Tm2In (I4/mcm)
functional: DFT (r2SCAN)
remark: 4f moments left out
net spin moment: 0.3 μB per atom

As₃K₂SbTe₂ (P1̄)
functional: hybrid DFT (HSE06)
theoretical lowest direct bandgap: 1.47 eV
bandgap calculated with spin–orbit coupling (SOC): 1.43 eV

rhombohedral Sb2Te3 (R-3m)
functional: vdW-DF3-opt2
net spin moment: 0.0 μB per atom

KNi₂S₂ (I4/mmm)
functional: DFT (r2SCAN)
theoretical E_g: 0.0 eV
measured: band gap 0 eV (a metal, no gap)

As₆Mo₃Rb₂Ru₃ (P6̄)
functional: a learned potential, which relaxed it where DFT didn't
volume of the structure optimised with an ML potential alone: 23.12 Å3/atom
formation energy ΔE_f predicted by a machine-learned interatomic potential (MLIP) for its own relaxed structure: -0.255 eV atom⁻¹
ML-potential energy above competing phases at the potential's own optimised structure: 118 meV per atom

AuBrO (P3m1)
functional: r2SCAN+rVV10
volume per atom: 20 Å3/atom

PbSnO2 (Pmma)
functional: r2SCAN+rVV10
E_form: -1.4 eV atom⁻¹

ReCoNi2 (Pmmn)
functional: DFT (r2SCAN)
modulus of elasticity in shear: 113 GPa
elastic modulus: 297 GPa

Ge₄Ni₄Np₃ (Immm)
functional: DFT (r2SCAN)
volume per atom: 17 Å3/atom

CuScSrTe₃ (Cmcm)
functional: hybrid DFT (HSE06)
theoretical lowest direct bandgap: 1.24 eV

Mg2IrPt2Al (P4mm)
functional: DFT (r2SCAN)
modulus of elasticity in shear: 78.2 GPa
elastic modulus: 202 GPa

Mg4Mn5(AsO4)6 (P21/c)
functional: PBEsol+U
ε_s: 8

MnS₃Zn₂ (I4̄m2)
functional: DFT (r2SCAN)
E_form: -1.0 eV atom⁻¹

alpha-CuAlBr4 (P-42c)
functional: DFT-PBE
net spin moment: 0.0 μB per atom

Fe₂GeN₃ (Imm2)
functional: DFT (r2SCAN)
E_form: -0.1 eV atom⁻¹

O₅Sc₂Tc (P4₂/m)
functional: DFT (r2SCAN)
maximum atomic magnetic moment μ_max: 1.12 Bohr magnetons
magnetization: 0.00 T
energetic preference for ferromagnetism over the lowest-lying alternative ordering: -205 meV per magnetic atom

K₂MnO₆W (Fm3̄m)
functional: DFT (r2SCAN)
theoretical E_g: 1.1 eV

Ba₂CoO₆V (P4bm)
functional: the learned potential PET-OMATPES, at its own relaxed structure and not DFT's
mean atomic volume of the MLFF-optimized structure: 12.50 Å3/atom
E_f (MLIP energies, MLIP-relaxed geometries): -2.519 eV atom⁻¹
MLIP energy above competing phases (MLIP-relaxed structures): 150 meV per atom

MnOs₃Ru (Pmma)
functional: DFT (r2SCAN)
E_form: 0.0 eV atom⁻¹

inverse spinel NiFe2O4 (Imma), transition: Curie
functional: r2SCAN linear response
θ_CW (linear response): -1156 K
energy width of the spin-wave dispersion from a linear-response (LR) calculation: 181 meV
D_sw (linear response): 1484 meV Å²

BPt₇Rh₂ (P6₃/mmc)
functional: DFT (r2SCAN)
net spin moment: 0.2 μB per atom

Co8Ge (R-3)
functional: DFT (r2SCAN)
volume per atom: 11 Å3/atom

Cl₄OTlW (C2/m)
functional: a test of r2SCAN+U+rVV10's magnetic order (no splitting calculated)
HSE06 mean altermagnetic band splitting: 0.000 eV

Al₂Ir₂La (I4/mmm)
functional: DFT (r2SCAN)
net spin moment: 0.0 μB per atom

K₆MgSi₈ (Pa3̄)
functional: DFT (r2SCAN)
mass per unit volume: 1.59 g cm⁻³
formation energy with respect to competing phases: 30 meV per atom
cohesion energy: 3.05 eV atom⁻¹

F₆GaNaTl₂ (Fm3̄m)
functional: DFT (r2SCAN)
mass per unit volume: 6.89 g cm⁻³
formation energy with respect to competing phases: -34 meV per atom
cohesion energy: 3.95 eV atom⁻¹

ZnSnF6 (R-3)
functional: PBE0
volume per atom: 15 Å3/atom
measured: volume 13.55 Å³/atom (diffraction)

B1 BrRb
functional: DFT-PBE
mass per unit volume: 3.18 g cm⁻³
formation energy with respect to competing phases: -1137 meV per atom
cohesion energy: 2.85 eV atom⁻¹
measured: density 3.35 g/cm³ (face-centred cubic), cohesive energy 3.12 eV per atom (NaCl structure)

F₂V (P3̄m1)
functional: r2SCAN+rVV10
maximum atomic magnetic moment μ_max: 2.25 Bohr magnetons
magnetization: 0.00 T
energetic preference for ferromagnetism over the lowest-lying alternative ordering: -16.2 meV per magnetic atom

Au₇KRb₂ (P3m1)
functional: DFT (r2SCAN)
volume per atom: 27 Å3/atom

Sm2Mo2O7 (Fd-3m)
functional: DFT (r2SCAN)
mass per unit volume: 7.13 g cm⁻³
formation energy with respect to competing phases: 36 meV per atom
D(E_F): 0.22 per eV per atom

Cl₈S (Cm)
functional: rev-vdW-DF2
theoretical E_g: 1.9 eV